We ran HSEsol+SOC on the (100) face of La2Ni2Ga in Cmmm (9.8 Å thick film) and found that its calculated electronic band gap is 0.00 eV.

We ran DFT-LDA on a (110) film of Nb2IrPd (about 8 Å thick, with Ta for the outermost Nb) and found that its calculated electronic band gap is 0.00 eV.

We ran HSE06 hybrid DFT on SrCa2Au in P4mm and found that its calculated electronic band gap is 0.00 eV.

When the (001) face of CaRhSn2 in Cmcm (7.5 Å thick film) is calculated with SCAN+rVV10, the calculated electronic band gap is 0.00 eV.

We ran HSE06+D3 on a freestanding sheet of CuTeSeCl in P21/c (2 layers thick) and found that its calculated electronic band gap is 2.07 eV.

We ran optB86b-vdW on WSnS4 in Pmmn and found that its calculated electronic band gap is 0.00 eV.

We ran HSE06 hybrid DFT on 4H-ZnS in P63mc and found that its calculated electronic band gap is 3.50 eV. As measured, it has a band gap of 3.85 eV (4H).

We ran HSE06 hybrid DFT on the (001) face of Ca2SiO4 (dicalcium silicate) in C2/c (11.9 Å thick film) and found that its calculated electronic band gap is 5.53 eV.

We ran HSE06 hybrid DFT on TaMo2 in P4/mmm and found that its calculated electronic band gap is 0.00 eV.

When the (10-10) face of ScRuIn in P-62m (4.4 Å thick film) is calculated with DFT-LDA, the calculated electronic band gap is 0.00 eV.

When the (010) face of Al4GaP3As2 in Cm (7.8 Å thick film) is calculated with HSE06 hybrid DFT, the calculated electronic band gap is 2.01 eV.

We ran HISS on PdFe3CuNi2 in P1 and found that its calculated electronic band gap is 0.00 eV.

When the (100) face of BaMgAg in P4/nmm (7.0 Å thick film) is calculated with HSE06 hybrid DFT, the calculated electronic band gap is 0.00 eV.

When the (10-10) face of Sc4RhPd2Ga in R-3m (6.7 Å thick film) is calculated with HISS, the calculated electronic band gap is 0.00 eV.

When triclinic copper tungstate is calculated with HSE06 hybrid DFT (remark: not the ground state), the calculated electronic band gap is 2.93 eV. When it is measured, the band gap is 2.3 eV (triclinic, wolframite-related, 300 K, optical absorption).

We ran HSE06 hybrid DFT on the (110) face of Co2PdAl3 in P4/mmm (5.9 Å thick film) and found that its calculated electronic band gap is 0.00 eV.